At the HSE06 level, rhombohedral SnAu2Sb (R-3m, no. 166) (remark: doubtful: it includes the strain energy of another functional's geometry) shows a formation energy of -0.02 eV atom⁻¹.
At the MS-B86bl level, cubic InZnLaMg (F-43m, no. 216) (remark: doubtful: it includes the strain energy of another functional's geometry) shows a formation energy of -0.38 eV atom⁻¹.
According to r²SCAN+rVV10, a sheet of monoclinic ZnMoO4 (zinc molybdenum oxide) (C2/c, no. 15) (1-layer-thick film) has a formation energy of -1.93 eV atom⁻¹.
According to rev-vdW-DF2, a sheet of monoclinic PtSn4S3Se7 (Cm, no. 8) (1-layer-thick film) (remark: doubtful: it includes the strain energy of another functional's geometry) has a formation energy of -0.26 eV atom⁻¹.
When Ti2N (P42/mnm) is measured, the formation enthalpy is -397.4 kJ/mol (handbook value quoted as experimental). According to r²SCAN+rVV10, δ′-dititanium nitride (remark: doubtful: it includes the strain energy of another functional's geometry) has a formation energy of -1.50 eV atom⁻¹.
At the PET-OMat-S (machine-learned potential) level, monoclinic MnGeCl4 (C2/m, no. 12) (remark: doubtful: it includes the strain energy of another functional's geometry) shows a formation energy of -1.11 eV atom⁻¹.
According to mBEEF, InGaS2 (Cm) (remark: doubtful: it includes the strain energy of another functional's geometry) has a formation energy of -0.60 eV atom⁻¹.
According to PBEsol, monoclinic Sn2Ge2Si3C (Pm, no. 6) has a formation energy of 0.36 eV atom⁻¹.
According to OFR2, trigonal Ni5Pd2Co7 (P3m1, no. 156) (remark: doubtful: it includes the strain energy of another functional's geometry) has a formation energy of 0.07 eV atom⁻¹.
According to r2SCAN, rhombohedral ZnNi3O7 (R-3, no. 148) has a formation energy of -1.04 eV atom⁻¹.
According to MS0, rhombohedral Al2PtCa (R3m, no. 160) (remark: doubtful: it includes the strain energy of another functional's geometry) has a formation energy of -0.82 eV atom⁻¹.
At the HSE06 level, monoclinic La6SbBi5 (C2/m, no. 12) (remark: doubtful: it includes the strain energy of another functional's geometry) shows a formation energy of -1.35 eV atom⁻¹.